Computed values

1. NaCl-type RbI: DFT (r2SCAN) volume 51.0 Å³ per atom [measured: volume 49.47 Å³/atom (diffraction)]
2. Zn2P2S6 (C2/m): DFT-PBE energy of formation -0.41 eV per atom